monoclinic ZnGeSbP [Cc] / r²SCAN+rVV10 / electron effective mass 0.22 m_e
hexagonal KI [P6_3/mmc] / r2SCAN / volume 55.6 Å³/atom [expt.: KI (Fm-3m): volume = 43.78 Å³/atom (diffraction)]
orthorhombic NbNiB2 [Pnma], (210) face, spin polarisation off / r2SCAN / surface energy 2.78 J/m2
rhombohedral LiPt2Ga4 [R-3m] / r2SCAN / share of sunlight that a flat surface absorbs 27 % / plasmonic quality −ε1/ε2 at 633 nm 1.42 / reflectance at 633 nm 72 % / transmittance of daylight through a film 10 nm thick 48 % / contrast of the reflectance between polarisations at 633 nm 2 points / ratio of the second-greatest to the greatest of the three principal plasma energies 1
monoclinic Mg(SeCN)2 [C2/m] / r²SCAN+rVV10 / computed band gap 3.73 eV
orthorhombic ordered GeSb0.5P1.5 [Pnma] / r2SCAN / density 4.05 g/cm³ / cohesive energy 3.42 eV/atom
tetragonal Li2SrGeS4 [I-42m] / HSE06 / computed least direct gap 3.12 eV [expt.: band gap = 3.75 eV (powder, optical absorption edge)]
tetragonal LuIn6P7S28 [I-4] / r²SCAN+rVV10 / largest harvesting figure e31,f²/ε 2.9 GPa
cubic Mg2HgGa [Fm-3m], wavelength: 800, thickness: 10 / PBEsol / chroma C* 19 / share of sunlight that a flat surface absorbs 13 % / transmittance of daylight through a film 10 nm thick 45 % / width of the hyperbolic range of photon energy 0.00 eV / contrast of the reflectance between polarisations at 800 nm 0 points
LiRhIn2 [Fm-3m] / r2SCAN / density 8.35 g/cm³ / energy above competing phases -20 meV/atom / cohesive energy 3.45 eV/atom / states at Fermi level 0.35 per eV per atom
rhombohedral BaSnSbH [R3m] / HSE06 / magnetic moment 0.00 μB/atom
monoclinic K5InB6O12 [C2] / HSE06 / computed band gap 4.22 eV
1T-ZrSe2 [P-3m1] / r2SCAN / volume 26.9 Å³/atom
orthorhombic HgTe2O5 [Pbcn] / r2SCAN / formation energy -0.87 eV/atom
cubic Mg2AgGa [Fm-3m] / r2SCAN / density 5.14 g/cm³ / energy above competing phases 41 meV/atom / cohesive energy 2.43 eV/atom / states at Fermi level 0.30 per eV per atom
monoclinic BaHfTe4 [C2/m] / r²SCAN+rVV10 / formation energy -1.05 eV/atom
hexagonal BaHgSn [P6_3/mmc] / r²SCAN+rVV10 / density 7.57 g/cm³ / energy above competing phases -26 meV/atom / cohesive energy 2.86 eV/atom / states at Fermi level 0.06 per eV per atom
KRh2As2 [I4/mmm] / PBEsol / resistivity at 300 K 24.4 μΩ cm
YScB4C2 [Immm] / r2SCAN / computed band gap 0.00 eV
orthorhombic ScTeBr [Pmmn] / evGW0 / computed band gap 1.82 eV
CrSeS [C2/m] / r²SCAN+rVV10 / hole mass in the heaviest direction 2.49 mₑ / holes' distance to the next band at their edge 0.90 eV / electrons' least distance to the next band, among the states near their edge 0.32 eV / holes' least distance to the next band, among the states near their edge 0.17 eV
defect chalcopyrite ZnGa2S4 [I-4], temperature: 300, carriers: holes, doping: 19 / AMSET in r²SCAN with spin-orbit coupling / Seebeck coefficient with 10¹⁹ holes per cm³ at 300 K by AMSET 425 μV/K
tetragonal SrTiO3 / HSE06 / computed least direct gap 3.39 eV [expt.: band gap = 3.26 eV (perovskite, single crystal, 3 K, optical absorption)]
cubic CdPo [Fm-3m] / r²SCAN+rVV10 / volume 29.9 Å³/atom [expt.: CdPo (F-43m): volume = 37.01 Å³/atom (diffraction)]
tetragonal Ba5SrPtHg2 [I4mm] / isotropic Eliashberg theory in PBEsol / superconducting temperature by isotropic Eliashberg theory 0.0 K
cubic ordered K0.25Na0.75Cl [Pm-3m] / r2SCAN / electronic permittivity 2.36 / lowest optical vibration 66 cm⁻¹ / highest vibration at Γ, with the longitudinal shift 267 cm⁻¹ / frequency of Na in step with its own copies 121 cm⁻¹
tetragonal CaPt3P [P4/nmm] / r²SCAN+rVV10, from the optical spectrum / plasma energy of the free electrons 3.70 eV
ErVO4 [I41/amd] / r2SCAN / volume 12.9 Å³/atom [expt.: volume = 13.17 Å³/atom (diffraction)]
AcPd5P3 [Cmcm] / PBEsol, Reuss's bound at 300 K / Reuss bulk modulus at 300 K by PBEsol 142.7 GPa
B1 KF / r2SCAN / lowest optical vibration 193 cm⁻¹ / width of negative permittivity between 30 and 330 cm⁻¹ 131 cm⁻¹
tetragonal Li2CoP2 [P-4m2] / r2SCAN / computed band gap 0.00 eV
rhombohedral RbPd2Se3 [R-3m] / r²SCAN+rVV10 (remark: without LO-TO splitting) / highest zone-center phonon 244 cm-1